Computed values

When pyrochlore Lu2V2O7 (under an applied pressure of 9 GPa) is calculated with DFT-HSE06, the mean atomic volume is 11 Å^3/atom.
When Ge3SSe2 [C2/m, no. 12] is calculated with DFT-PBEsol, the mean atomic volume is 21 Å^3/atom.
We ran PET-MAD-S 1.6 (machine-learned potential) on RbKAu2SeS [Amm2, no. 38] (+1% (001) biaxial strain) and found that its ΔE vs. the undeformed cell is 0.532 meV atom⁻¹ and its mean biaxial stress (tension positive) is 0.274 GPa.
When In2AlSb3 [Imm2, no. 44] is calculated with TASK, the theoretical minimum direct band gap is 1.144 eV.
When LuFCl2 [C2/c] is calculated with TASK (remark: doubtful), the reciprocal of the direction-averaged inverse hole effective mass is 1.399 m₀.
When Sn3Si6C [Imm2, no. 44] (+2% (001) biaxial strain) is calculated with PET-OMat-S (machine-learned potential), the ΔE vs. the undeformed cell is 6.524 meV atom⁻¹ and the mean biaxial stress (tension positive) is 2.325 GPa.
We ran DFT-PBEsol on SrMgZn2Ge2 [P-3m1] (-0.8% biaxial strain in the (0001) plane) and found that its lowest q = 0 optical phonon frequency ν_opt (minus sign if imaginary) is 41.26 1/cm.
We ran r2SCAN+SOC on SrCuZnGa2 [I-4m2, no. 119] (lattice fixed to that of SrAuZnGa2) and found that its DOS within ~0.2 eV of EF is 0.436 states/eV per atom.
When MgBe4S2Se3 [Imm2] is calculated with PBE0-1/3, the theoretical minimum direct band gap is 4.793 eV.
We ran HSE06+D3(BJ) on InSiS3 [C2/m, no. 12] and found that its bulk modulus is 38 GPa.
When MgZrN2 [I41/amd] is calculated with DFT-r2SCAN, the formation energy from the elements is -1.6 eV per atom.
We ran GFN1-xTB (tight binding) on InAl3P3As [Pmm2, no. 25] (+0.75% (001) biaxial strain) and found that its mean atomic volume is 23 Å^3/atom.
When AgInSe2 [R-3m] (+0.75% uniaxial strain along [1-100]) is calculated with PET-OMAD-S (machine-learned potential), the ΔE vs. the undeformed cell is 0.235 meV atom⁻¹ and the axial stress under uniaxial loading (tensile positive) is 0.476 GPa.
When Ag8SF6 [R-3, no. 148] is calculated with DFT-PBEsol, the shear modulus (VRH average) is 8.10 GPa, the VRH Young's modulus is 23.45 GPa, the elastic constant C11 is 88.31 GPa, the elastic constant C12 is 74.32 GPa, the elastic constant C13 is 68.95 GPa and the elastic constant C33 is 76.77 GPa.
We ran DFT-PBEsol on Li2Ba2ZrS5 [C2/m, no. 12] (+1% (001) biaxial strain) and found that its mean atomic volume is 23 Å^3/atom.
When Ti2Ir3Al [P4/mmm] is calculated with DFT-r2SCAN, the DOS within ~0.2 eV of EF is 0.544 states/eV per atom, the shear modulus (VRH average) is 113.8 GPa, the VRH Young's modulus is 296.0 GPa, the elastic constant C11 is 460.6 GPa, the elastic constant C12 is 116.2 GPa and the elastic constant C13 is 171.3 GPa.
When MgSnSSe [C2/m, no. 12] is calculated with DFT-HSE06, the mass per unit volume is 4.632 g/cm3, the mean distance to the closest neighbouring atom is 2.631 Å, the cell length a is 13.97 Å, the length of lattice vector b is 3.925 Å, the unit-cell parameter c is 6.688 Å and the lattice angle β of the conventional cell is 96.48 deg.
When Ba2SH2 [P-3m1] (at 3 GPa) is calculated with MN15-L, the theoretical minimum direct band gap is 1.973 eV.
We ran DFT-PBEsol on hexagonal tungsten carbide (under uniaxial strain of +1.6% in the [0001] direction) and found that its DOS within ~0.2 eV of EF is 0.137 states/eV per atom, its ΔE vs. the undeformed cell is 7.238 meV atom⁻¹ and its axial stress under uniaxial loading (tensile positive) is 14.05 GPa.
When SiGe [Amm2] (+4.5% shear strain between [100] and [001]) is calculated with Tersoff (force field) (remark: without LO-TO splitting), the highest-frequency Γ mode without LO–TO splitting is 505 1/cm. When Si0.5Ge0.5 (diamond-type random alloy, Fd-3m) is measured, the highest zone-centre phonon is 490 cm⁻¹ (film, 300 K, Raman scattering).
We ran HSEsol+SOC on Ba2Sr2CaO5 [Cm] and found that its theoretical E_gap is 3.7 eV.
When aluminum niobate [I-4m2, no. 119] is calculated with DFT-HSE06, the theoretical E_gap is 3.0 eV.
We ran DFT-r2SCAN on CaCrF6 [R-3, no. 148] and found that its formation energy from the elements is -3.3 eV per atom.
When LaAgMg3In2 [P-4m2, no. 115] is calculated with HSEsol, the theoretical E_gap is 0.0 eV.
We ran rVV10 on As2STeSe [P2/m, no. 10] (remark: doubtful: the gap is so narrow that the bands may be inverted) and found that its reciprocal of the direction-averaged inverse hole effective mass is 0.169 m₀.
When Zr2BiSb [R3m, no. 160] is calculated with DFT-HSE06, the theoretical E_gap is 0.0 eV.
When hexagonal Pd2Ge [P-62m, no. 189] is calculated with AM05, the theoretical E_gap is 0.0 eV.
When Al2BPAs2 [P3m1, no. 156] is calculated with mBJ, the reciprocal of the direction-averaged inverse hole effective mass is 0.315 m₀.
We ran DD-r2SCANH on HgF2 [Pnma] (+3% uniaxial strain along [100], other dimensions held) and found that its theoretical minimum direct band gap is 4.146 eV.
When VNi [Pm-3m] is calculated with DFT-PBEsol (remark: doubtful: the cell is unstable against strain in DFT), the elastic constant C11 is 153.4 GPa, the elastic constant C12 is 227.8 GPa and the elastic constant C44 is 80.13 GPa.
We ran DFT-PBEsol on Pd [Fm-3m] (+1.6% biaxial strain in the (110) plane, other dimensions held) and found that its DOS within ~0.2 eV of EF is 2.303 states/eV per atom, its avg. Fermi velocity vF is 2.872 10⁵ m/s, its direction-averaged Drude plasma frequency is 7.241 eV, its ρ0λ averaged over transport directions is 4.184 10⁻¹⁶ Ω m², its ΔE vs. the undeformed cell is 10.18 meV atom⁻¹ and its mean biaxial stress (tension positive) is 6.517 GPa. As measured, unstrained Pd (Fm-3m) has a plasma energy of 5.5 eV.
We ran DFT-PBEsol on AlGa3SbAs3 [Pm, no. 6] and found that its shear modulus (VRH average) is 37.69 GPa, its VRH Young's modulus is 94.70 GPa, its Poisson's ratio (Voigt–Reuss–Hill average) is 0.256, its estimated Vickers hardness (empirical correlation) is 5.691 GPa and its longitudinal wave velocity of the polycrystalline aggregate is 4.786 km s⁻¹.